When Zn₄Se₃SF₄ [P1] is calculated with r2SCAN+D3(BJ) (remark: doubtful: it includes the strain energy of another functional's geometry), the E_mix (ref. ZnSeF and ZnSF, both C2) is 1.827 meV atom⁻¹.
When NiHg [Pm3̄m] (-2.25% isotropic strain within the (001) plane) is calculated with PBEsol+DMFT, the largest lasting magnetic moment of any d shell in the paramagnetic regime is 0.101 μB, the maximum short-time (τ = 0) d-shell moment is 0.926 μB and the quasiparticle mass enhancement is 1.541.
When RuWSiGe₃ [Amm2] is calculated with optB86b-vdW, the near-Fermi-level density of states (DOS, window half-width ≈ 0.2 eV) is 0.630 states/eV per atom.
We ran PBEsol on Zn₅RhCa [P4/mmm] and found that its mass density is 6.301 g/cm3, its mean nearest-neighbour distance is 2.645 Å, its length of lattice vector a is 4.284 Å, its c lattice constant is 6.748 Å and its average Zn-site bond length (first coordination sphere) is 2.902 Å.
When AuInAg2 [P4/mmm] is calculated with PBEsol, the lowest zone-centre optic mode frequency (negative when imaginary) is 66.82 cm^-1.
When ZnIn2SnN4 [I-4] is calculated with mBEEF, the V/N is 14.7 Å³/atom.
When linzhiite (FeSi₂) (uniaxial strain ∥ [001]: +2%) is calculated with PBEsol, the lowest zone-centre optic mode frequency (negative when imaginary) is 225.4 cm^-1.
When YMg2SbO6 [R3] is calculated with PBEsol (remark: without LO-TO splitting), the highest-frequency Γ mode without LO–TO splitting is 676 cm^-1.
We ran BEEF-vdW on rhombohedral InSe and found that its V/N is 33.1 Å³/atom.
We ran rev-vdW-DF2 on CuInSe₂ [R3̄m] and found that its V/N is 27.4 Å³/atom. When CuInSe2 (I-42d) is measured, the volume is 24.29 Å³/atom (diffraction).
When InTi₃O [Pm3̄m] is calculated with HSE06, the near-Fermi-level density of states (DOS, window half-width ≈ 0.4 eV) is 0.491 states/eV per atom, the spin polarization near the Fermi level is 22.33 % and the maximum atom-resolved spin moment is 0.944 μB.
We ran r2SCAN on Be3Mn3Se4Te2 [P3m1] (remark: not the ground state) and found that its near-Fermi-level density of states (DOS, window half-width ≈ 0.4 eV) is 0.197 states/eV per atom, its spin polarization near the Fermi level is -75.94 % and its maximum atom-resolved spin moment is 4.474 μB.
We ran PBEsol+DMFT on FeLiF₄ [I4̄] and found that its largest lasting magnetic moment of any d shell in the paramagnetic regime is 4.791 μB and its maximum short-time (τ = 0) d-shell moment is 4.810 μB.
When C40 VSi2 [P6222] is calculated with LDA, the near-Fermi-level density of states (DOS, window half-width ≈ 0.2 eV) is 0.583 states/eV per atom.
We ran PBEsol on Sn₂Ca₆O [Fm3̄m] and found that its V/N is 25.7 Å³/atom.
When ordered AlSb₀.₇₅As₀.₂₅ [R3̄m] is calculated with LDA, the lowest zone-centre optic mode frequency (negative when imaginary) is 59.84 cm^-1.
We ran HSE06 on NaLiTeO4 [I-4] (+2.4% uniaxial strain along [110], other dimensions held) (remark: without LO-TO splitting) and found that its highest-frequency Γ mode without LO–TO splitting is 813 cm^-1.
When Ba2HfS2Se2 [I4/mmm] (-1.2% biaxial strain in the (001) plane) is calculated with r2SCAN (remark: without LO-TO splitting), the highest-frequency Γ mode without LO–TO splitting is 369 cm^-1.
We ran MS2 on La4O4BrClI2 [I4mm] (remark: doubtful: it includes the strain energy of another functional's geometry) and found that its formation energy is -3.14 eV per atom.
We ran SevenNet-l3i5+D3(BJ) (machine-learned potential) on Mg₃LiRbO₄ [Cm] (remark: without LO-TO splitting) and found that its highest-frequency Γ mode without LO–TO splitting is 615 cm^-1.
When Sn₄PtIr [P4/mmm] is calculated with SG4, the formation energy is -0.47 eV per atom.
We ran PBEsol on TiS [P6̄2m] and found that its near-Fermi-level density of states (DOS, window half-width ≈ 0.2 eV) is 0.584 states/eV per atom.
We ran PBEsol on VNb₄TaC₃ [P3m1] and found that its V/N is 13.3 Å³/atom.
When MoPt2-type Pt₂W (pressure: 8 GPa) is calculated with AM05, the near-Fermi-level density of states (DOS, window half-width ≈ 0.2 eV) is 0.528 states/eV per atom and the mean Fermi speed is 5.906 10⁵ m/s.